Simulation summary

Measurements on ZrC (Fm-3m) at ambient pressure find a zone-centre TO phonon of 13 THz (zone-centre optical mode, TO and LO not distinguished). B1 ZrC (under 1.5 GPa) was studied in PET-OMAD-S (machine-learned potential) (remark: doubtful: the result may have an error that comes from the set-up or the analysis; without LO-TO splitting), where its maximum zone-center phonon frequency (no LO-TO splitting) equals 404 cm⁻¹.
Within PBEsol, marcasite-type OsP₂ (remark: without LO-TO splitting) is found to have a maximum zone-center phonon frequency (no LO-TO splitting) of 539 cm⁻¹.
Experimentally, unstrained SiO2 (rutile (stishovite), P42/mnm) has a highest zone-centre phonon of 967 cm⁻¹ (Raman scattering). β-cristobalite SiO₂ [#122] (biaxial ε∥ = -1%, (001) plane) was studied in PBEsol (remark: without LO-TO splitting), where its maximum zone-center phonon frequency (no LO-TO splitting) equals 1103 cm⁻¹.
When unstrained ZnS (F-43m) is measured, the highest zone-centre phonon is 277 cm⁻¹ (Raman scattering at room temperature). zinc-blende ZnS [F-43m] (+1.2% biaxial strain in the (001) plane) was studied in PBE (remark: without LO-TO splitting), where its maximum zone-center phonon frequency (no LO-TO splitting) equals 260 cm⁻¹.
As measured, GaCuO2 (rhombohedral delafossite, R-3m) at ambient pressure has a highest zone-centre phonon of 729 cm⁻¹ (Raman spectroscopy). delafossite GaCuO₂ (under 10 GPa) was studied in PET-OMAD-S (machine-learned potential) (remark: without LO-TO splitting), where its maximum zone-center phonon frequency (no LO-TO splitting) equals 747 cm⁻¹.
Ga2BAs2Sb [I-4m2] was studied in optB88-vdW (remark: without LO-TO splitting), where its maximum zone-center phonon frequency (no LO-TO splitting) equals 529 cm⁻¹.
sudburyite (PdSb) was studied in PET-OMAD-S (machine-learned potential) (remark: without LO-TO splitting), where its maximum zone-center phonon frequency (no LO-TO splitting) equals 198 cm⁻¹.
As measured, Ga2CdS4 (I-4) has a highest zone-centre phonon of 367 cm⁻¹ (infrared reflectivity). cadmium thiogallate (Ga₂CdS₄) was studied in PBEsol (remark: without LO-TO splitting), where its maximum zone-center phonon frequency (no LO-TO splitting) equals 359 cm⁻¹.
Within LDA, ZnSiN₂ [#156] (remark: without LO-TO splitting) is found to have a maximum zone-center phonon frequency (no LO-TO splitting) of 1018 cm⁻¹.
In experiments on KCl (Fm-3m) at ambient pressure, the highest zone-centre phonon is 145.4 cm⁻¹. B1 KCl (under 8 GPa) was studied in PBEsol (remark: without LO-TO splitting), where its maximum zone-center phonon frequency (no LO-TO splitting) equals 229 cm⁻¹.
Within r²SCAN, TiVC2 [P4/mmm] (remark: without LO-TO splitting) is found to have a maximum zone-center phonon frequency (no LO-TO splitting) of 684 cm⁻¹.
NbTa₂CN₂ [#38] was studied in PBEsol (remark: without LO-TO splitting), where its maximum zone-center phonon frequency (no LO-TO splitting) equals 767 cm⁻¹.